crystal & symmetry & case & experiment & theory & remark & result \\
\hline
Ca3Al3Si2NbO14 & P321 & Co substituting for Al, 1 in 6 & - & DD-RSH-CAM & - & calculated widest gap near the Fermi level 7.332 eV; calculated gap between filled and empty levels 7.332 eV; net spin moment of the cell 4 μB; largest spin moment on one atom 3.390 μB \\
Pd$_3$AuSb$_8$ & R$\bar{3}$ & (0001)-oriented surface, 7.5 Å thin film & - & HSE06 & - & calculated band gap 0.0 eV \\
AgSCO$_3$F$_3$ & R$\bar{3}$ & nanosheet, 1L & - & rev-vdW-DF2 & - & ionization energy 6.9 eV \\
Ti$_5$Mo$_3$ & P4/mmm & (110)-oriented surface, 9.0 Å thin film & - & HSE06 & - & density of states within about 0.2 eV of the Fermi level 0.904 states/eV per atom \\
InGa$_3$P$_2$As$_2$ & P$\bar{4}$m2 & Ge replacing P (Ge$_\text{P}$), 1/8 substitution & - & PBEsol & - & substitution energy 1.3 eV \\
Ti$_2$MoGe$_2$Si$_4$ & C222 & (001)-oriented surface, 6.5 Å thin film & - & HSE06 & - & density of states within about 0.2 eV of the Fermi level 0.642 states/eV per atom \\
Ba4SeSTe2 & Pmm2 & - & - & r2SCAN & - & density 4.824 g/cm³; mean distance to the nearest neighbour 3.312 Å; lattice constant a 4.774 Å; lattice constant b 6.843 Å; lattice constant c 9.646 Å; mean distance from Se to its 6 nearest neighbours 3.346 Å \\
LaNiAl$_4$Ge$_2$ & R$\bar{3}$m & - & - & HSE06 & - & density of states within about 0.4 eV of the Fermi level 0.189 states/eV per atom \\
Sc8Si4Te3Se & R-3m & - & - & PBEsol & - & volume 22 Å³ per atom \\
MoNiAs & P$\bar{6}$2m & P replacing As (P$_\text{As}$) (3-fold site), 1/9 substitution & - & SG4 & - & density of states within about 0.4 eV of the Fermi level 0.713 states/eV per atom \\
Au2Pd3Sn2 & C2/m & - & - & PBEsol & - & lowest optical phonon at the zone centre (negative if imaginary) 54.60 cm⁻¹ \\
FeSi & Pm-3m & As substituting for Si, 1 in 16 & - & HSE06 & - & substitution energy 2.7 eV \\
Nb7Pt & R-3m & - & - & r2SCAN & - & lattice constant a 9.318 Å; lattice constant c 11.20 Å \\
Rb$_2$OsF$_2$Br$_4$ & C2/m & S replacing F (S$_\text{F}$), 1/8 substitution & - & r2SCAN & - & net spin moment of the cell 7 μB; largest spin moment on one atom 1.143 μB \\
Mg$_2$Cd$_3$Te$_5$ & Cm & - & Cd0.6Mg0.4Te (alloy, F-43m): band gap 2.35 eV (film, 5 K) & r²SCAN50 & - & calculated widest gap near the Fermi level 4.507 eV; calculated gap between filled and empty levels 4.507 eV \\
Sr$_5$N$_2$Se$_2$ & C2/m & - & - & vdW-DF-cx & - & calculated band gap 0.7 eV \\
W3MoS3Se5 & P3m1 & - & - & rev-vdW-DF2 & - & lattice constant a 3.250 Å; lattice constant c 25.65 Å \\
UNiGa$_5$ & P4/mmm & - & - & HSE06 & not the ground state & density of states within about 0.4 eV of the Fermi level 0.317 states/eV per atom; spin polarisation near the Fermi level -7.87 %; largest spin moment on one atom 1.860 μB \\
V2WMo2 & R-3m & (0001) surface, 8.9 Å film & - & r2SCAN & - & density of states within about 0.2 eV of the Fermi level 0.897 states/eV per atom \\
RhMn2NiSe8 & C2/m & - & - & HSE06 & not the ground state & calculated band gap 0.0 eV \\
Co$_2$Pd$_3$Ni & P3m1 & (11$\bar{2}$0)-oriented surface, 5.3 Å thin film & - & HSE06 & - & work function 4.7 eV \\
NbCoAl & Pnma & (100)-oriented surface, 12.1 Å thin film & - & N12 & - & density of states within about 0.2 eV of the Fermi level 0.911 states/eV per atom \\
PbS & P6$_3$/mmc & Sn replacing Pb (Sn$_\text{Pb}$), 1/18 substitution & - & MS0 & doubtful: it includes the strain energy of another functional's geometry & substitution energy 0.4 eV \\
Pd2Sn4Sb & R-3m & Co substituting for Pd, 1 in 8 & - & LDA & - & density of states within about 0.4 eV of the Fermi level 0.509 states/eV per atom \\